Computed values

Crystal; Space group; System; Theory; Atomic volume [Å³ per atom]; experimental value
ordered Ba₁.₅Ca₀.₅HfS₄; P3̄m1; -; DFT (PBEsol); 29; -
TiV₅; P3̄m1; -; OFR2; 14; -
ordered CoPTe₀.₆₂₅Se₀.₃₇₅; P1; (001) in-plane biaxial strain of -3%; r2SCAN meta-GGA; 15; -
Na₂IrF₆; P3̄1m; (0001) in-plane biaxial strain of +1%; DFT (PBEsol); 14; -
C7Br9N; Fdd2; -; r²SCAN+D4; 24; -
Fe₃As₂O₈; P1̄; (001) in-plane biaxial strain of +1%; r2SCAN meta-GGA; 13; -
chalcopyrite CdSnAs₂; -; (001) in-plane biaxial strain of +3%; r2SCAN meta-GGA; 29; -
Pd2NiSn4; R-3m; +4.5% uniaxial strain along [1-100]; PET-OMat-S (machine-learned potential); 21; -
Tl2Te; P-3m1; +4.5% biaxial strain in the (0001) plane; MACE-MPA-0 (machine-learned potential); 39; unstrained Tl2Te (C2/c): volume = 32.68 Å³/atom (293 K, diffraction)
Li2ZnTi3O8; P213; -; DFT (PBEsol); 10; -
Ir₄HgTl₃; P4/mmm; -; SCAN+rVV10; 17; -
CaO₂; I4/mmm; at p = 12 GPa; DFT-LDA; 10; -
ordered Sn₀.₅Si₃.₅Ge₃C; R3m; (0001) in-plane biaxial strain of +0.8%; DFT (PBEsol); 19; -
AlB2-type VB2; P6/mmm; -1.6% biaxial strain in the (0001) plane; PET-OMat-S (machine-learned potential); 8; unstrained VB2 (P6/mmm): volume = 7.82 Å³/atom (diffraction)
TiVN₂; R3̄m; +2.4% uniaxial strain parallel to [112̄0]; GFN1-xTB (tight binding); 8; -
ordered Sr₂Zn₀.₅Cd₀.₅Si₂OS₆; P4̄; -; DFT (PBEsol); 22; -
RuAsP; P2/m; -; SevenNet-l3i5 (machine-learned potential); 16; -
ordered Na₀.₈Li₀.₂I; R3̄m; (112̄0) in-plane biaxial strain of +2%; SevenNet-l3i5 (machine-learned potential); 34; -
Ga₂Al₄N₃P₃; P3m1; -; vdW-DF; 16; -
K₂Ga₂O₂TeS; Pmm2; -; r2SCAN meta-GGA; 23; -
Ga₇N₂P₂As₃; Cm; -; HSE06 hybrid DFT; 18; -
ordered Ba₀.₂₅Sr₀.₅Ca₀.₂₅MgCoGe₂; I4/mmm; -; r2SCAN meta-GGA; 20; -
LiZrPdAl; P4/nmm; -; rMS-RPBEl; 16; -
hexagonal Fe₃Ge; -; +2.4% uniaxial strain parallel to [0001]; r2SCAN meta-GGA; 12; unstrained Fe3Ge (P63/mmc): volume = 12.21 Å³/atom (diffraction)
ordered In₀.₅Ga₀.₅Sb; P3m1; -; r2SCAN meta-GGA; 32; -
Ti₄AuTl₃; P4/mmm; -; DFT (PBEsol); 18; -
Rh₇Al; Fm3̄m; (001) in-plane biaxial strain of -0.75%; GFN1-xTB (tight binding); 13; -
Ir3Au; R-3m; -; PET-OMat-S (machine-learned potential); 15; -
Pd₂MnGa; Fm3̄m; -; r²SCAN-L; 15; -
ZrS₂O₆; P3̄m1; -; optB88-vdW; 15; -
Pt₇Cu; Fm3̄m; (001) in-plane biaxial strain of +3%; MEAM (force field); 15; unstrained Pt7Cu (Fm-3m): volume = 14.77 Å³/atom (diffraction)
HfPt₂S₂Se₄; P3m1; at p = 1.5 GPa; rev-vdW-DF2; 21; -